Calculated properties

crystal & space group & case & theory & remark & result & measured \\
\hline
AsGa & - & - & revPBE & doubtful: the gap is so narrow that the bands may be crossed or inverted & calculated minimum direct energy gap 0.070 eV & band gap 1.42 eV (zincblende, 300 K, spectroscopic ellipsometry) \\
Al4W & Cm, no. 8 & +0.5% uniaxial strain parallel to [001] & DFT-r2SCAN & - & mean atomic volume 15.9 A^3/atom & - \\
ordered AlAs0.5Sb0.5 & P3m1, no. 156 & - & PET-MAD-S 1.6 (machine-learned potential) & - & GH 32.08 GPa; Hill-averaged Young's modulus 81.34 GPa; C11 102.1 GPa; C12 40.39 GPa; C13 28.47 GPa; C33 127.4 GPa & - \\
RuS2 & P-3m1, no. 164 & - & DFT-r2SCAN & - & net magnetization 0.43 μB per atom & - \\